DFT results

GeBi₂Te₄ (space group R-3m), ε_[0001] = -1%, uniaxial by r2SCAN+rVV10 → volume 32.3 Å³/atom [experimental value: unstrained GeBi2Te4 (R-3m): volume = 29.61 Å³/atom (diffraction)]